DFT results

## Ca3Rh8B6 [Fmmm], axes a < b < c
r2SCAN results
lattice parameter a: 5.499 angstrom
lattice parameter b: 9.724 angstrom
lattice parameter c: 17.013 angstrom
experiment: a = 5.5, b = 9.698, c = 17.047 Å (diffraction, on the paper's own axes)

## wz-Al0.75Sc0.25N with a cation-site Gd concentration of 2.08%, cell and ions relaxed to zero stress, single Al35Sc12GdN48 SQS cell
LDA results
remark: not checked against measurements
lattice parameter a: 3.215 angstrom
lattice constant c: 4.963 angstrom

## polar Pca2₁ phase of ZrO2 with 6.25 cat.% Lu and compensating vacancies on 1.56% of O sites, (001)-oriented film at -2% biaxial strain, single Zr30Lu2O63 special quasirandom structure
PBEsol results
remark: not checked against measurements
lattice parameter a: 5.155 angstrom
lattice constant b: 4.960 angstrom
lattice constant c: 5.165 angstrom

## rock-salt MgO with 2 Be for Mg in 16 formula units, one quasi-random cell, (001) film clamped to the lattice of TiN, space group P1, pseudocubic axes a ≤ b
LDA results
remark: not checked against measurements
lattice parameter a: 4.171 angstrom
lattice parameter b: 4.179 angstrom
lattice parameter c: 4.114 angstrom
V_cell/Z: 17.93 Å³
greatest deviation of any interaxial angle from 90°: 0.6 °

## wz-Al0.67Sc0.33N with a cation-site B concentration of 16.7%, (0001)-oriented film at 0% biaxial strain, single Al24Sc16B8N48 special quasirandom structure
r2SCAN results
remark: not checked against measurements
lattice parameter a: 3.221 angstrom
lattice constant c: 4.863 angstrom

## polar orthorhombic (Pca21) Hf0.5Zr0.5O2 with Gd on 6.25% of the cation sites, Ga on 6.25% of the cation sites and compensating vacancies on 3.12% of the O sites, stress-free, one quasi-random Hf14Zr14Gd2Ga2O62 cell
LDA results
remark: not checked against measurements
lattice parameter a: 5.186 angstrom
lattice constant b: 5.025 angstrom
lattice constant c: 5.033 angstrom

## wz-Al0.75Sc0.25N with a cation-site Ga concentration of 16.7%, (0001)-oriented film at +2% biaxial strain, single Al28Sc12Ga8N48 special quasirandom structure
r2SCAN+rVV10 results
remark: not checked against measurements
lattice parameter a: 3.292 angstrom
lattice constant c: 4.948 angstrom

## Pca2₁ ZrO2 with 3.12% Nb on cation sites and 1.56% N on anion sites, cell and ions relaxed to zero stress, single Zr31NbO63N SQS cell
PBEsol results
remark: not checked against measurements
lattice parameter a: 5.255 angstrom
lattice constant b: 5.045 angstrom
lattice constant c: 5.069 angstrom

## L21 ScNi2Ga
PBEsol results
lattice parameter a: 5.9588 angstrom
experiment: a = 6.025 Å (diffraction)

## anatase-type TiO2 containing 1 interstitial Li and 1 Ti-site Al for every 8 formula units, most stable arrangement identified, P222 cell fully relaxed at 0 GPa, ideal anatase axis convention with a ≤ b
LDA results
remark: not checked against measurements
lattice parameter a: 3.756 angstrom
lattice parameter b: 3.756 angstrom
lattice parameter c: 9.333 angstrom
V_cell/Z: 32.92 Å³
greatest deviation of any interaxial angle from 90°: 0.2 °

## wurtzite ZnO with Se on 2.08% of the anion sites, stress-free, Zn48O47Se cell
r2SCAN+rVV10 results
remark: not checked against measurements
lattice parameter a: 3.239 angstrom
lattice constant c: 5.221 angstrom

## perovskite-structured BaTiO3, film orientation: (110), biaxial strain: 0%, SG: R3m, axes: pseudocubic, a ≤ b
PBEsol results
remark: not checked against measurements
lattice parameter a: 3.992 angstrom
lattice parameter b: 3.992 angstrom
lattice parameter c: 3.990 angstrom
V_cell/Z: 63.60 Å³
mean angle subtended at a shared anion by adjacent octahedral cations: 172.4 °
greatest deviation of any interaxial angle from 90°: 0.1 °

## BaNi2Ge2 [I4/mmm]
r2SCAN results
lattice parameter a: 4.181 angstrom
lattice parameter c: 11.614 angstrom

## zinc blende GaN with Mg on 33.3% of the cation sites and Ta on 16.7% of the cation sites, stress-free, one quasi-random Ga24Mg16Ta8N48 cell
r2SCAN results
remark: not checked against measurements
lattice parameter a: 4.629 angstrom

## GaN, layered hexagonal, buckling suppressed by constraint, In dopant on 33.3% of cation sites, on a wurtzite-phase (0001) template at -2% epitaxial strain, single quasirandom Ga32In16N48 supercell
r2SCAN+rVV10 results
remark: not checked against measurements
lattice parameter a: 3.229 angstrom
lattice constant c: 5.778 angstrom

## polar Pca2₁ phase of HfO2 with 6.25 cat.% Sc and compensating vacancies on 1.56% of O sites, (001)-oriented film at -2% biaxial strain, single Hf30Sc2O63 special quasirandom structure
r2SCAN results
remark: not checked against measurements
lattice parameter a: 5.135 angstrom
lattice constant b: 4.929 angstrom
lattice constant c: 5.136 angstrom

## Ge-doped zinc-blende GaN (12.5% of cation sites) with 4.17% compensating cation vacancies, cell and ions relaxed to zero stress, single Ga40Ge6N48 SQS cell
LDA results
remark: not checked against measurements
lattice parameter a: 4.449 angstrom

## B1-phase ZnO with Na occupying 16.7% and Al occupying 16.7% of cation sites, cell and ions relaxed to zero stress, single Zn32Na8Al8O48 SQS cell
r2SCAN+rVV10 results
remark: not checked against measurements
lattice parameter a: 4.245 angstrom

## fluorite-type PtGa2 [Fm-3m]
r2SCAN results
lattice parameter a: 5.934 angstrom
experiment: a = 5.923 Å (cubic)

## wurtzite AlN with Ca on 12.5% of the cation sites and Ti on 12.5% of the cation sites, stress-free, one quasi-random Al36Ca6Ti6N48 cell
r2SCAN results
remark: not checked against measurements
lattice parameter a: 3.224 angstrom
lattice constant c: 5.059 angstrom

## B1-phase GaN with Ca occupying 4.17% and Si occupying 4.17% of cation sites, cell and ions relaxed to zero stress, single Ga44Ca2Si2N48 SQS cell
r2SCAN results
remark: not checked against measurements
lattice parameter a: 4.239 angstrom

## B2 SrCd
PBEsol results
lattice parameter a: 3.978 angstrom
experiment: a = 4.011 Å (CsCl type)

## Al0.75Sc0.25N, layered hexagonal, buckling suppressed by constraint, B dopant on 8.33% of cation sites, on a wurtzite-phase (0001) template at +1% epitaxial strain, single quasirandom Al32Sc12B4N48 supercell
LDA results
remark: not checked against measurements
lattice parameter a: 3.218 angstrom
lattice constant c: 4.427 angstrom

## Al0.83Sc0.17N in the wurtzite structure with 2.08% of its cations and 2.08% of its nitrogen atoms removed to form compensating vacancies, cell and ions relaxed to zero stress, single Al39Sc8N47 SQS cell
LDA results
lattice parameter a: 3.168 angstrom
lattice constant c: 4.950 angstrom